1. monoclinic HfTi2PdNi3P4 (space group No. 6), lattice parameters set to HfTi2PdNi3As4 values: LAK density of states within about 0.4 eV of the Fermi level 0.368 states/eV per atom
2. monoclinic C10H6B2F4N4 (space group No. 12), P = 2 GPa: r2SCAN+D3(BJ) volume 9 Å³/atom; vs lab value: C10H6B2F4N4 (C2/m) at ambient pressure: volume = 11.02 Å³/atom (295 K, diffraction)
3. tetragonal BeCu2SiS4 (space group No. 82): HLE17 theoretical band gap 2.9 eV
4. MnRuIrGa (space group R3m): DFT-r2SCAN net moment 0.0 μB/atom
5. tetragonal Ti5Fe4Ir (space group No. 123): SevenNet-0 (machine-learned potential) (remark: without LO-TO splitting) top optical phonon 290 cm-1
6. rhombohedral Fe3Pd4 (space group No. 146): DFT-r2SCAN (remark: doubtful: the average over energy may be far from the value at the Fermi level itself, and can even change the other way) density of states within about 0.2 eV of the Fermi level 0.713 states/eV per atom
7. InVO4 (space group I41/a): SCAN theoretical smallest direct gap 2.064 eV
8. monoclinic C14H18Ag2Cl4As2 (space group No. 12): HISS theoretical band gap 0.0 eV
9. trigonal YZrTaO6 (space group No. 163): DFT-PBEsol mean electron mass 1.17 m_e
10. La3TiO (space group Pm-3m): SevenNet-0 (machine-learned potential) energy of formation -1.0 eV/atom
11. triclinic C6H4F4Br2P2 (space group No. 2): PET-MAD-S 1.6+D3(BJ) (machine-learned potential) bulk modulus 7 GPa
12. monoclinic W2SeTe3 (space group No. 6), (001)-plane biaxial strain: +0.75%: rev-vdW-DF2 volume 26 Å³/atom
13. YCd2Ga2 (space group I4/mmm): WC density of states within about 0.2 eV of the Fermi level 0.257 states/eV per atom
14. Mn2CoGe (space group P4/mmm): rVV10 net moment 1.3 μB/atom; vs lab value: Mn2CoGe (F-43m): saturation moment per atom = 0.7475 μB (polycrystal, 5 K, SQUID)
15. monoclinic AuSb3O6 (space group No. 10): DFT (LDA) theoretical band gap 0.3 eV
16. monoclinic NiAl2 (space group No. 12): rSCAN theoretical band gap 0.0 eV
17. TaCo2Al5 (space group I4/mmm), at 6 GPa: DFT-PBEsol bulk modulus 182 GPa
18. orthorhombic Sc6NiZn5 (space group No. 71): DFT-r2SCAN density 5.038 g/cm³, mean distance to the nearest neighbour 2.817 Å, lattice constant a 4.670 Å, lattice constant b 6.616 Å, lattice constant c 13.98 Å, mean distance from the Ni site to its 8 nearest neighbours 2.799 Å
19. tetragonal SrNiSn2Ge (space group No. 107): DFT-r2SCAN energy of formation -0.5 eV/atom
20. rhombohedral ScInSe3 (space group No. 160), lattice parameters set to YInSe3 values: r2SCAN+D3(BJ) mean distance to the nearest neighbour 2.625 Å, mean distance from the Sc site to its 6 nearest neighbours 2.767 Å
21. trigonal CdZn7S6Se2 (space group No. 156): AK13 theoretical smallest direct gap 2.842 eV
22. rhombohedral Ag2F3 (space group No. 167), R-3c starting geometry: LDA (VWN) density of states within about 0.2 eV of the Fermi level 0.431 states/eV per atom
23. rhombohedral ZnMn2TiO6 (space group No. 146): DFT-PBEsol energy of formation -2.1 eV/atom
24. tetragonal TaRh2Al (space group No. 123), uniaxial strain ε = -3% along [110]: DFT-PBEsol volume 14 Å³/atom
25. orthorhombic Au2CuIn (space group No. 59): DFT-HSE06 (remark: doubtful: it includes the strain energy of another functional's geometry) energy of formation -0.2 eV/atom
26. hexagonal Co3Pd (space group No. 194), ferromagnetic: DFT (LDA) (remark: doubtful: it includes the strain energy of another functional's geometry) energy of formation 0.1 eV/atom
27. trigonal RuCo2NiGe2 (space group No. 156): PET-OMat-S (machine-learned potential) volume 12 Å³/atom
28. monoclinic MgGaF5 (space group No. 15), (100)-plane biaxial strain: -2.4%: DFT-HSE06 longest distance from F to its first shell of neighbours 1.989 Å, strain normal to the (100) plane 0.296 %
29. Ba2BiAsO6 (space group Fm-3m): DFT (LDA) volume 14 Å³/atom
30. Zn3V2O8 (space group R-3m), -1% biaxial strain in the (0001) plane: DFT-HSE06 theoretical smallest direct gap 4.615 eV, energy relative to the unstrained cell 1.494 meV/atom, mean in-plane stress, positive in tension -2.168 GPa; vs lab value: unstrained Zn3V2O8 (Cmce): band gap = 2.96 eV (powder, UV-vis absorption edge with integrating sphere)
31. Li2CdSiS2Se2 (space group Pc): SevenNet-l3i5 (machine-learned potential) volume 23 Å³/atom
32. cubic Sr2TiMoO6 (space group No. 225): WC density of states within about 0.2 eV of the Fermi level 0.315 states/eV per atom